DFT results

| formula | space group | system | observed | method | remark | result |
|---|---|---|---|---|---|---|
| Rh2O3 | R-3c | (0001) surface, 9.4 Å film | - | revPBE | - | ionization potential 4.8 eV |
| TiGeSi | Fdd2 | (100) slab, thickness t = 6.2 Å | - | PBE | - | work function 4.0 eV |
| Na$_2$K$_2$PCl | Pmn2$_1$ | - | - | PW91 | doubtful: the gap is so narrow that the bands may be crossed or inverted | calculated band gap 0.1 eV |
| Al$_2$NP | R3m | neutral vacancy on the P sublattice, 28-atom supercell | - | PBE+D4 | - | net spin moment of the cell 0.997 μB; largest spin moment on one atom 0.576 μB |
| beta-gallium(III) selenide | Cc | - | volume = 24.56 Å³/atom (diffraction) | PET-OMat-S (machine-learned potential) | - | volume 26 Å³ per atom |
| thallium (Tl) | P6$_3$/mmc | (0001) slab, thickness t = 11.1 Å | Tl (P63/mmc): work function = 3.7 eV (average of many determinations) | PBE | - | work function 3.4 eV |
| GaCaN | P4/nmm | (100) slab, thickness t = 8.8 Å | - | PBE | doubtful: it includes the strain energy of another functional's geometry | surface energy 1.1 J/m² |
| GaAlN2 | P3m1 | C substituting for N (site 3 of 6), 1 in 24 | - | RPBE | doubtful: the moment doesn't fit the electron count, so bands are partly filled on this k-mesh | net spin moment of the cell 0.750 μB; largest spin moment on one atom 0.137 μB |
| bismuth telluride (Bi$_2$Te$_3$) | R-3m | two-dimensional crystal, N = 2 layers | Bi2Te3 (R-3m): electron affinity = 5.2 eV | PBE+D3(BJ) | - | electron affinity 4.4 eV |
| SiGeO$_4$ | P2$_1$/c | - | - | MACE-MPA-0+D3(BJ) (machine-learned potential) | - | volume 8 Å³ per atom |
| TiHfSi$_4$ | F222 | Ta atom occupying a Hf lattice site, site fraction 1/6 | - | PBE | - | substitution energy -0.1 eV |
| SnNaN | P6$_3$mc | - | - | HSE06+D3(BJ) | - | calculated widest gap near the Fermi level 1.903 eV; calculated gap between filled and empty levels 1.903 eV |
| rock-salt strontium selenide | - | (110) slab, thickness t = 11.0 Å | - | PET-OMat-S (machine-learned potential) | - | surface energy 0.7 J/m² |
| MgZn2O3 | R3 | Al substituting for Zn (site 2 of 2), 1 in 8 | - | PBEsol | - | substitution energy -2.5 eV |
| WP | - | (100) film, about 8 Å thick, with N for the outermost P | - | PBEsol | - | density of states within about 0.2 eV of the Fermi level 0.599 states/eV per atom |
| VS2 | P-3m1 | sheet, 3 layers | - | PBE+D3(BJ) | - | density of states within about 0.2 eV of the Fermi level 0.683 states/eV per atom |
| InGa4As4P | I-4 | - | - | GFN1-xTB (tight binding) | - | shear modulus (Hill average) 29.06 GPa; Young's modulus (Hill average) 75.46 GPa; elastic constant C11 95.12 GPa; elastic constant C12 42.53 GPa; elastic constant C13 48.91 GPa; elastic constant C33 90.38 GPa |
| ScInN$_2$ | P3m1 | - | - | HSE06 | - | calculated smallest direct gap 2.511 eV |
| Sr2OS | R-3m | (11-20) surface, 3.9 Å film | - | PBE | - | ionization potential 3.9 eV |
| B2 RhAl | Pm-3m | (110) surface, 6.4 Å film | - | PBE | - | surface energy 1.8 J/m² |
| Nb$_3$Ta$_3$C$_4$N$_2$ | Pm | - | - | r2SCAN | - | volume 12 Å³ per atom |
| gamma''-NbNi3 | I4/mmm | (100) surface, 3.6 Å film | - | PBEsol | - | work function 4.6 eV |
| niobium diselenide (NbSe$_2$) | P6$_3$/mmc | two-dimensional crystal, N = 2 layers | NbSe2 (P63/mmc): work function = 5.9 eV | PBE+D3(BJ) | - | work function 5.6 eV |
| WNb | Cmmm | (010) slab, thickness t = 15.9 Å | - | r2SCAN | doubtful: it includes the strain energy of another functional's geometry | surface energy 2.8 J/m² |
| stannite Cu2MnSnS4 | I-42m | Br substituting for S, 25% Br | - | HSE06 | - | net spin moment of the cell 4.037 μB; largest spin moment on one atom 4.152 μB |
| Fe2P-type Pt2Ge | P-62m | - | - | PET-OMAD-S (machine-learned potential) | - | volume 15 Å³ per atom |
| ZnCu$_4$ | I4/m | (110) slab, thickness t = 4.1 Å | - | rSCAN | - | density of states within about 0.2 eV of the Fermi level 0.307 states/eV per atom |
| C49 zirconium disilicide | - | (110) slab, thickness t = 3.6 Å | - | PBEsol | - | mean distance to the nearest neighbour 2.455 Å; distance between the film's outermost nuclei 2.379 Å; shortest distance between two atoms 2.358 Å |
| HfSiTe4 | Cmc21 | - | - | PBE+D3(BJ) | doubtful: the gap is so narrow that the bands may be inverted | mean electron mass 0.31 electron masses |
| IrTiSi$_2$ | Pmc2$_1$ | - | - | MACE-MPA-0 (machine-learned potential) | - | energy of formation -0.5 eV per atom |
| L12 Co$_3$Ta | - | (111) slab, thickness t = 6.2 Å | - | WC | - | work function 4.7 eV |
| MoW$_2$Si$_6$ | C222 | (001) slab, thickness t = 19.8 Å | - | PET-OMat-S (machine-learned potential) | - | surface energy 1.6 J/m² |